r²SCAN run on La2SiP (Cmcm) finished: free path beyond which half of the heat is carried at 600 K by the Boltzmann equation in r2SCAN = 29.4 nm, share of the heat-carrying phonons' scattering that is by four-phonon collisions at 600 K by the Boltzmann equation in r2SCAN = 12.4 %
r²SCAN+DMFT at 600 K with J = 0.2 eV and a fixed double counting, paramagnetic, with an assumed rate for phonons run on FeCoB2 (P2_1/m), j: 0.2, double counting: fixed, bands: r2scan, kelvin: 600 (remark: with mostly assumed scattering) finished: paramagnet's resistivity at 600 K by DMFT = 97 μΩ cm, paramagnet's Seebeck coefficient at 600 K by DMFT = 5.3 μV/K
r²SCAN run on TaGeSi (P3_212) finished: volume = 15 Å³/atom
r²SCAN+U run on MgMnO3 ilmenite finished: largest atomic moment = 2.64 μB, magnetisation = 0.72 T, lead of parallel spins over the best other order = 2 meV per magnetic atom; vs experimental value: ordered moment = 2.527 μB (for Mn, 3 K, powder neutron diffraction)